First-principles data

* Mg5ZnO6 in C2/m, -1.5% biaxial strain in the (010) plane: revPBE+D3(BJ) (remark: doubtful) direction-averaged hole mass mh (harmonic mean) 2.154 m_e
* cubic ZrN in Fm-3m, constrained to the TiN lattice: PBEsol DOS within ~0.2 eV of EF 0.251 states/eV per atom, average vF 12.56 10⁵ m/s, shear modulus (VRH average) 259.5 GPa, Young's modulus (Voigt–Reuss–Hill average) 688.8 GPa, second-order elastic constant C11 1495 GPa, second-order elastic constant C12 250.0 GPa [measured: unstrained ZrN (NaCl type, Fm-3m): shear modulus = 159 GPa; unstrained ZrN (fcc, Fm-3m): Young's modulus = 510 GPa]
* Sn2SSe2Te, sheet: PBE+D3(BJ) DOS within ~0.2 eV of EF 0.242 states/eV per atom
* CrBr3, sheet: PW91 E_vac − E_VBM 6.37 eV
* monoclinic Cd6S3Se2Te in Cm, ε_[100] = +0.5%, uniaxial: Stillinger-Weber (force field) V/N 27.2 A^3/atom
* monoclinic InGa5N6 in Cm, ε_[100] = +1%, uniaxial: PBEsol direction-averaged hole mass mh (harmonic mean) 0.382 m_e, ΔE vs. the undeformed cell 0.893 meV per atom, uniaxial normal stress (compression negative) 2.441 GPa
* hexagonal ReSTe in P-6m2: PBE DOS within ~0.2 eV of EF 0.798 states/eV per atom, spin polarization near the Fermi level 7.47 %, maximum local spin moment 0.368 Bohr magnetons
* rocksalt BaSe, under biaxial strain of +1.6% in the (001) plane: HSE06 calculated bandgap 2.93 eV [measured: unstrained BaSe (Fm-3m): band gap = 3.7 eV]
* trigonal Ga2PAs in P3m1: LDA V/N 20.8 A^3/atom
* monoclinic W3Mo2Si10 in C2/m, ε_[010] = +3%, uniaxial: PBEsol calculated bandgap 0.00 eV
* rhombohedral Li2NbBiO6 in R3: SevenNet-0 (machine-learned potential) ΔEf -1.83 eV per atom
* In3AlP4 in Pm: rev-vdW-DF2 calculated bandgap 1.03 eV [measured: In3AlP4 (alloy, P63mc): band gap = 2.05 eV (nanostructure, 300 K, cathodoluminescence)]
* trigonal GaAl2N3 in P3m1: MACE-MPA-0 (machine-learned potential) B0 183 GPa
* cubic K2RbBiCl6 in Fm-3m, at 4.5 GPa: PW91 calculated smallest direct gap 3.899 eV
* Na3ScI6 in Fm-3m, at 6 GPa: PET-MAD-S 1.6 (machine-learned potential) V/N 33.2 A^3/atom
* Mg4HfTiS8 in P2221: PBEsol electron effective mass m* 1.06 m_e
* rhombohedral Zn5S2Te3 in R3m: PBEsol V/N 24.3 A^3/atom
* MgZn4CdO6 in P3m1, +0.8% biaxial strain in the (0001) plane: PBEsol calculated bandgap 0.35 eV
* B3 ZnO: r²SCAN V/N 11.9 A^3/atom [measured: ZnO (P63mc): volume = 11.90 Å³/atom (293 K, diffraction)]
* tetragonal WGeSi in I4mm, under biaxial strain of +2.25% in the (100) plane: vdW-DF2 DOS within ~0.2 eV of EF 0.237 states/eV per atom, average vF 4.626 10⁵ m/s
* Na6Sn2S7 in C2/c: PBE V/N 25.7 A^3/atom [measured: volume = 24.72 Å³/atom (diffraction)]
* orthorhombic ZrHfS4 in Cmmm: LDA (remark: doubtful: the gap is so narrow that the bands may be crossed or inverted) calculated bandgap 0.07 eV
* Ca2TeSeO6 in Pm: PBEsol (remark: doubtful) direction-averaged hole mass mh (harmonic mean) 0.550 m_e
* ThIr2Si2 in P4/nmm: PBEsol (remark: without LO-TO splitting) maximum zone-center phonon frequency (no LO-TO splitting) 440 cm^-1
* tetragonal Pb2HfSnO6 in I4mm, constrained to the Pb2HfTiO6 lattice: HSE06 calculated smallest direct gap 3.930 eV
* trigonal In2GaAs2Sb in P-3m1: WC calculated bandgap 0.00 eV
* trigonal AgCuCl2 in P3m1, under biaxial strain of +3.6% in the (0001) plane: PBE softest optical mode frequency at q = 0 (negative if unstable) 17.69 cm^-1
* trigonal HgCdSe2 in P3m1: PET-OMat-S (machine-learned potential) ΔEf -0.41 eV per atom
* trigonal InGaSb2 in P3m1: r2SCAN+D4 (remark: without LO-TO splitting) maximum zone-center phonon frequency (no LO-TO splitting) 210 cm^-1
* tetragonal Ba2ZrTiO6 in P4/mmm, under biaxial strain of +1% in the (100) plane: PBEsol V/N 13.8 A^3/atom
* trigonal Bi4Nb2Te5Se in P3m1, constrained to the Bi4Sb2Te5Se lattice: PBE+D3(BJ) average distance from each atom to its closest neighbor 3.003 Å, avg. 1NN shell distance (Nb site) 2.920 Å
* tetragonal PbZrO3 in P4mm: LDA direction-averaged hole mass mh (harmonic mean) 0.571 m_e